With PET-OMat-S (machine-learned potential), we obtain for zinc-blende GaP (space group F-43m) (-1% uniaxial strain along [110]) (remark: without LO-TO splitting) a highest Γ-point phonon frequency of 349 1/cm. Experimentally, unstrained GaP (F-43m) has a highest zone-centre phonon of 366 cm⁻¹ (300 K, infrared reflectivity). With PET-OMAD-S (machine-learned potential), we obtain for Hf3 S3 Sb2 (space group P$\bar{6}$2m) (remark: without LO-TO splitting) a highest Γ-point phonon frequency of 381 1/cm. Calculations on Ge9 Si1 (space group I$\bar{4}$m2) with GFN1-xTB (tight binding) (remark: without LO-TO splitting) yield a highest Γ-point phonon frequency of 309 1/cm. Calculations on Al1 O4 Rb1 Si1 (space group P6$_{3}$) with SevenNet-l3i5 (machine-learned potential) (remark: without LO-TO splitting) yield a highest Γ-point phonon frequency of 1059 1/cm. With GGA-PBEsol, we obtain for Al$_{2}$MoO$_{6}$ (aluminum molybdenum oxide) (space group P$\bar{3}$1m) (remark: without LO-TO splitting) a highest Γ-point phonon frequency of 831 1/cm. With rev-vdW-DF2, we obtain for In$_{2}$AlAs$_{3}$ (indium aluminum arsenide) (space group I$\bar{4}$m2) (remark: without LO-TO splitting) a highest Γ-point phonon frequency of 335 1/cm. Calculations on Mg$_{3}$ZnO$_{4}$ (magnesium zinc oxide) (space group C2/m) (+0.5% biaxial strain parallel to (001)) with PET-OMat-S (machine-learned potential) (remark: without LO-TO splitting) yield a highest Γ-point phonon frequency of 535 1/cm. With LDA, we obtain for NiAs-type NiBi (space group P63/mmc) (-1% uniaxial strain along [0001]) (remark: without LO-TO splitting) a highest Γ-point phonon frequency of 237 1/cm. Calculations on WTiSi$_{2}$ (tungsten titanium silicide) (space group Pm) with PET-MAD-S 1.6 (machine-learned potential) (remark: doubtful: it relaxed to a cell whose proportions differ from the given one's by over 8%; without LO-TO splitting) yield a highest Γ-point phonon frequency of 448 1/cm. Calculations on barium aluminum tantalate (space group Fm$\bar{3}$m) with GGA-PBE (remark: without LO-TO splitting) yield a highest Γ-point phonon frequency of 751 1/cm. With AM05, we obtain for cupric oxide (space group P4$_{2}$/mmc) (+2% [110] uniaxial strain, lateral dimensions fixed) (remark: without LO-TO splitting) a highest Γ-point phonon frequency of 539 1/cm. As measured, unstrained CuO (monoclinic tenorite, C2/c) has a highest zone-centre phonon of 633.5 cm⁻¹ (powder, in situ Raman). Calculations on a free-standing 2D crystal of tin monoselenide with LDA (remark: without LO-TO splitting) yield a highest Γ-point phonon frequency of 198 1/cm. With GGA-PBE, we obtain for K2NiF4-type strontium orthotitanate (remark: without LO-TO splitting) a highest Γ-point phonon frequency of 537 1/cm. In experiments on it, the highest zone-centre phonon is 578 cm⁻¹ (powder, Raman). Calculations on δ-AuSn (shear strain of +4.5% between the [0001] and [11$\bar{2}$0] directions) with GGA-PBE (remark: doubtful: the differences between the cells may be largely numerical noise or rounding; without LO-TO splitting) yield a highest Γ-point phonon frequency of 151 1/cm. With PET-OMat-S (machine-learned potential), we obtain for Co$_{2}$InGe (cobalt indium germanide) (space group Fm$\bar{3}$m) (remark: without LO-TO splitting) a highest Γ-point phonon frequency of 203 1/cm. Calculations on BaSrPb$_{2}$O$_{6}$ (barium strontium lead oxide) (space group P4/mmm) with MACE-MPA-0 (machine-learned potential) (remark: without LO-TO splitting) yield a highest Γ-point phonon frequency of 615 1/cm.